PbSnSSe [Cm] by PBEsol (remark: doubtful) → ⟨ε$_{∞}$⟩ 20.29, mean long-wavelength refractive index 4.504
InBiSr$_{2}$S$_{5}$ [Cmc2$_{1}$] by r2SCAN → ⟨ε$_{∞}$⟩ 6.386, mean long-wavelength refractive index 2.527
LaCsS$_{2}$ [R3m] by PBEsol → ⟨ε$_{∞}$⟩ 4.975, mean long-wavelength refractive index 2.231, Δn (n$_{e}$ − n$_{o}$) -0.159
B2NP [P-4m2] by PBEsol (remark: doubtful) → ⟨ε$_{∞}$⟩ 8.418, mean long-wavelength refractive index 2.901
Lu4N2TeSSe [Cm] by r2SCAN → ⟨ε$_{∞}$⟩ 6.904, mean long-wavelength refractive index 2.627
KAuS2 [P4/mbm] by r2SCAN → ⟨ε$_{∞}$⟩ 5.971, mean long-wavelength refractive index 2.444
rock-salt lead telluride [Fm$\bar{3}$m], under uniaxial strain of +0.75% in the [110] direction by r2SCAN (remark: doubtful) → ⟨ε$_{∞}$⟩ 22.65, mean long-wavelength refractive index 4.759; vs observed: unstrained PbTe (cubic, Fm-3m): electronic permittivity = 33; unstrained PbTe (rock salt, Fm-3m): refractive index = 5.7 (300 K)
ZnPtO3 [R3c] by r²SCAN+D3(BJ) (remark: doubtful) → ⟨ε$_{∞}$⟩ 8.995, mean long-wavelength refractive index 2.999
K4CdAsP [R3m] by PBEsol (remark: doubtful) → ⟨ε$_{∞}$⟩ 5.191, mean long-wavelength refractive index 2.278
ZnHfO3 [R3c] by LDA → ⟨ε$_{∞}$⟩ 4.727, mean long-wavelength refractive index 2.174, Δn (n$_{e}$ − n$_{o}$) -0.033
MgSbSe$_{2}$I [C2/m] by AK13 → ⟨ε$_{∞}$⟩ 6.639, mean long-wavelength refractive index 2.577
AgSrAsO$_{4}$ [Cmcm] by PBEsol → ⟨ε$_{∞}$⟩ 3.825, mean long-wavelength refractive index 1.956
CdLi$_{2}$GeSe$_{2}$Te$_{2}$ [C2] by PBEsol (remark: doubtful) → ⟨ε$_{∞}$⟩ 7.847, mean long-wavelength refractive index 2.801
In$_{6}$Sr$_{4}$O$_{12}$Te [I$\bar{4}$3m] by PBEsol (remark: doubtful) → ⟨ε$_{∞}$⟩ 3.602, mean long-wavelength refractive index 1.898
Zn$_{3}$HgCd$_{2}$S$_{6}$ [P3m1] by PBEsol (remark: doubtful) → ⟨ε$_{∞}$⟩ 6.913, mean long-wavelength refractive index 2.629
CaMg3Se4 [Cm] by PBEsol → ⟨ε$_{∞}$⟩ 4.640, mean long-wavelength refractive index 2.154
CdBe$_{5}$Te$_{6}$ [P31m] by r2SCAN → ⟨ε$_{∞}$⟩ 7.010, mean long-wavelength refractive index 2.647, Δn (n$_{e}$ − n$_{o}$) 0.021
SnZrRaBaO$_{6}$ [F$\bar{4}$3m] by PBEsol → ⟨ε$_{∞}$⟩ 4.705, mean long-wavelength refractive index 2.169, Δn (n$_{e}$ − n$_{o}$) 0.000
Cs3Bi3Se5S [Cm] by r2SCAN → ⟨ε$_{∞}$⟩ 7.849, mean long-wavelength refractive index 2.802
RbGaCl3 [C2/m] by r2SCAN → ⟨ε$_{∞}$⟩ 2.523, mean long-wavelength refractive index 1.588
CaGeSeO$_{6}$ [P312] by LDA → ⟨ε$_{∞}$⟩ 3.627, mean long-wavelength refractive index 1.904, Δn (n$_{e}$ − n$_{o}$) -0.180, lowest optical-branch frequency at the BZ center (negative for an imaginary mode) 189.0 1/cm
Bi$_{2}$Te$_{3}$ (bismuth telluride) [R$\bar{3}$c] by r²SCAN+D4 (remark: doubtful) → ⟨ε$_{∞}$⟩ 22.12, mean long-wavelength refractive index 4.704; vs observed: Bi2Te3 (R-3m): electronic permittivity = 85 (single crystal, in the basal plane, infrared optics), refractive index = 9.2 (single crystal, at 11000 nm, 118 K, infrared)
MoLuN$_{3}$ [Cmcm] by PBEsol (remark: doubtful) → ⟨ε$_{∞}$⟩ 10.31, isotropic average of the lattice thermal conductivity tensor at room temperature 12.52 W m⁻¹ K⁻¹, Tr(κ$_{L}$)/3 at room temperature with zero isotopic mass variance 12.65 W m⁻¹ K⁻¹, mean long-wavelength refractive index 3.211
BaSr2Ca2O5 [C2/m] by r2SCAN → ⟨ε$_{∞}$⟩ 3.641, mean long-wavelength refractive index 1.908